First-principles data

With PBE, we obtain for Ga$_{7}$P$_{6}$As (Imm2, #44) (under uniaxial strain of +1% in the [100] direction) a mean electron effective mass of 0.09 electron masses.

Experiment gives Al2GaN3 (alloy, P63mc) a band gap of 4.87 eV (film, optical transmittance and reflectance). With PBE+D3, we obtain for Al$_{2}$GaN$_{3}$ (P3m1, #156) (-0.5% isotropic strain within the (0001) plane) a computed band gap of 2.83 eV.

Calculations on Hf$_{2}$CSi (Pmm2, #25) with PET-MAD-S 1.6 (machine-learned potential) yield a lowest optical phonon at the zone centre (negative if imaginary) of 10.17 cm⁻¹.

Calculations on Mg5Zn2O7 (C2/m) with PBEsol (remark: doubtful) yield a hole mass (harmonic mean over directions) of 1.078 m_e.

With PBE, we obtain for BiNaS$_{2}$ (R$\bar{3}$m, #166) (-1% isotropic strain within the (0001) plane) a strain normal to the (0001) plane of 0.805 %.

Measurements on BaZr0.5Ti0.5O3 (alloy, Pm-3m) at ambient pressure find a band gap of 3.3 eV (diffuse reflectance). With HSE03, we obtain for ordered BaZr$_{0.5}$Ti$_{0.5}$O$_{3}$ (P4/mmm, #123) (at 8 gigapascals) a computed band gap of 3.67 eV.

With revTPSS, we obtain for Ti$_{2}$Hf$_{2}$CN$_{3}$ (Cm, #8) (remark: doubtful: it includes the strain energy of another functional's geometry) a formation energy of -1.65 eV per atom.

In the lab, unstrained MgTe (β, wurtzite, P63mc) shows a band gap of 3.49 eV (direct). Calculations on wurtzite MgTe (P6$_{3}$mc, #186) (-3.6% isotropic strain within the (0001) plane) with HSEsol yield a computed smallest direct gap of 3.079 eV.

Calculations on In$_{2}$AuNi (P2/m, #10) (-0.75% isotropic strain within the (100) plane) with PBEsol yield a longest distance from In to its first shell of neighbours of 2.971 Å and a strain normal to the (100) plane of 0.944 %.

Calculations on ordered InP$_{0.5}$Sb$_{0.5}$ (R3m, #160) with PBEsol yield an elastic constant C33 of 98.65 GPa and an elastic constant C44 of 21.20 GPa.

With LDA, we obtain for delta-TiN (under uniaxial strain of -1% in the [110] direction) a density of states within about 0.2 eV of the Fermi level of 0.403 states/eV per atom and a mean Fermi velocity of 7.263 10⁵ m/s.

Calculations on Cr$_{3}$Nb$_{2}$Mo$_{3}$N$_{8}$ (Pm, #6) with PBEsol (remark: not the ground state) yield a net magnetic moment of 0.40 μB per atom.